Calculated properties

MACE-MPA-0 (machine-learned potential) predicts that TiV3O6 in R3 (+1% biaxial strain in the (0001) plane) has a volume of 10.9 Å³ per atom. PET-OMAD-S (machine-learned potential) gives orthorhombic ordered Hf0.5Zr0.5VSiGe in #25 (ε_[001] = -1.5%, uniaxial) a volume of 15.8 Å³ per atom. PBEsol gives Ti4Ni4GeSi3 in Pm (at 4 GPa) a volume of 12.7 Å³ per atom. PBEsol gives orthorhombic MoO9W2 in #65 (+3% equibiaxial strain in (010)) a volume of 15.7 Å³ per atom. PBEsol gives CoAu2Cu in C2/m (-1% biaxial strain in the (100) plane) a volume of 14.1 Å³ per atom. PBE predicts that orthorhombic Br3N3Pb2Zr2 in #25 has a volume of 25.3 Å³ per atom. PET-MAD-S 1.6 (machine-learned potential) gives RuPdZn2 in Pmm2 (+1% biaxial strain in the (010) plane) a volume of 14.0 Å³ per atom. MACE-MPA-0 (machine-learned potential) gives orthorhombic Ge2PbS3 in #71 a volume of 22.6 Å³ per atom. SevenNet-l3i5 (machine-learned potential) predicts that tetragonal Al2GaNi9 in #123 has a volume of 11.3 Å³ per atom. PBE predicts that trigonal CN2Ti3 in #164 (-0.8% equibiaxial strain in (0001)) has a volume of 9.7 Å³ per atom. PET-OMAD-S (machine-learned potential) predicts that tetragonal ordered K0.75Na0.25CuMoN2 in #119 (pressure: 6 GPa) has a volume of 14.7 Å³ per atom. PBEsol predicts that hexagonal AgBiEu in #194 (+2% equibiaxial strain in (0001)) has a volume of 26.8 Å³ per atom. In the lab, unstrained AgBiEu (P63/mmc) shows a volume of 27.94 Å³/atom (diffraction).